PET-OMAD-S+D3(BJ) (machine-learned potential) gives monoclinic CrMoO$_{3}$S$_{3}$ (Pm, No. 6) (remark: without LO-TO splitting) a highest Γ-point phonon frequency of 944 1/cm. PBEsol gives RuIr (P4/mmm) (+1.5% biaxial strain in the (001) plane) (remark: without LO-TO splitting) a highest Γ-point phonon frequency of 172 1/cm. PBE predicts that rock-salt LaSb ((001) in-plane biaxial strain of +1.5%) (remark: without LO-TO splitting) has a highest Γ-point phonon frequency of 123 1/cm. PET-MAD-S 1.6 (machine-learned potential) gives tetragonal ordered Mg$_{0.5}$Cd$_{0.25}$Zn$_{0.25}$S (I$\bar{4}$2m, No. 121) (remark: without LO-TO splitting) a highest Γ-point phonon frequency of 352 1/cm. PET-OMat-S (machine-learned potential) gives tetragonal Pd$_{2}$IrCo$_{2}$Si$_{5}$ (P4mm, No. 99) (remark: without LO-TO splitting) a highest Γ-point phonon frequency of 378 1/cm. SevenNet-0+D3(BJ) (machine-learned potential) predicts that rhombohedral AgNa$_{4}$KSb$_{2}$ (R$\bar{3}$m, No. 166) (remark: without LO-TO splitting) has a highest Γ-point phonon frequency of 204 1/cm. PBE predicts that orthorhombic InBPAs (Pmm2, No. 25) (remark: without LO-TO splitting) has a highest Γ-point phonon frequency of 589 1/cm. PET-OMAD-S+D3(BJ) (machine-learned potential) gives laurite (RuS$_{2}$) (at 6 gigapascals) (remark: without LO-TO splitting) a highest Γ-point phonon frequency of 458 1/cm. MACE-MPA-0 (machine-learned potential) gives LaScO3 (P3m1) (remark: without LO-TO splitting) a highest Γ-point phonon frequency of 560 1/cm. SevenNet-0+D3(BJ) (machine-learned potential) gives orthorhombic ordered Ga$_{0.5}$Al$_{0.5}$P$_{0.5}$Sb$_{0.5}$ (I2$_{1}$2$_{1}$2$_{1}$, No. 24) (remark: without LO-TO splitting) a highest Γ-point phonon frequency of 401 1/cm. PBEsol predicts that rock-salt CdTe (Fm-3m) (remark: without LO-TO splitting) has a highest Γ-point phonon frequency of 85 1/cm. Experimentally, CdTe (F-43m) has a highest zone-centre phonon of 141 cm⁻¹ (Raman scattering). MACE-MPA-0 (machine-learned potential) gives ZrSnC2 (P-4m2) (remark: without LO-TO splitting) a highest Γ-point phonon frequency of 523 1/cm. PET-OMat-S (machine-learned potential) predicts that cubic Mg$_{3}$PCl$_{3}$ (Pm$\bar{3}$m, No. 221) (remark: without LO-TO splitting) has a highest Γ-point phonon frequency of 320 1/cm. Stillinger-Weber (force field) predicts that orthorhombic CdZn$_{2}$Te$_{3}$ (Cmc2$_{1}$, No. 36) (remark: without LO-TO splitting) has a highest Γ-point phonon frequency of 273 1/cm. LDA gives tetragonal ordered Hf$_{0.5}$Zr$_{0.5}$O$_{2}$ (P$\bar{4}$m2, No. 115) ((001) in-plane biaxial strain of -1.5%) (remark: without LO-TO splitting) a highest Γ-point phonon frequency of 699 1/cm. EAM (force field) predicts that L12 Cu3Ag (Pm-3m) (remark: without LO-TO splitting) has a highest Γ-point phonon frequency of 233 1/cm. r2SCAN gives SrTiO3 (P4mm) (remark: without LO-TO splitting) a highest Γ-point phonon frequency of 550 1/cm. Experiment gives SrTiO3 (cubic perovskite, Pm-3m) a highest zone-centre phonon of 546 cm⁻¹ (earlier experimental reports). PBE predicts that NaCl-type TlBr (uniaxially strained by +2.4% along [001]) (remark: without LO-TO splitting) has a highest Γ-point phonon frequency of 47 1/cm. Measurements on unstrained TlBr (Pm-3m) find a zone-centre TO phonon of 43 cm⁻¹ (table mostly at 300 K). rev-vdW-DF2 gives B1 YN (remark: without LO-TO splitting) a highest Γ-point phonon frequency of 186 1/cm. SevenNet-l3i5 (machine-learned potential) predicts that cubic ScGe$_{2}$TaO$_{6}$ (Fm$\bar{3}$m, No. 225) (remark: without LO-TO splitting) has a highest Γ-point phonon frequency of 894 1/cm. PBE predicts that rhombohedral Al$_{2}$NP (R3m, No. 160) ((0001) in-plane biaxial strain of +1.5%) (remark: without LO-TO splitting) has a highest Γ-point phonon frequency of 629 1/cm. PET-OMat-S (machine-learned potential) gives cubic PdSi (F$\bar{4}$3m, No. 216) (at 12 gigapascals) (remark: without LO-TO splitting) a highest Γ-point phonon frequency of 389 1/cm. MACE-MPA-0 (machine-learned potential) gives tetragonal Mo$_{3}$Nb$_{3}$C$_{4}$ (P4mm, No. 99) (remark: without LO-TO splitting) a highest Γ-point phonon frequency of 673 1/cm. PBE predicts that a sheet of GeS (-3% biaxial strain in its plane) (remark: without LO-TO splitting) has a highest Γ-point phonon frequency of 325 1/cm.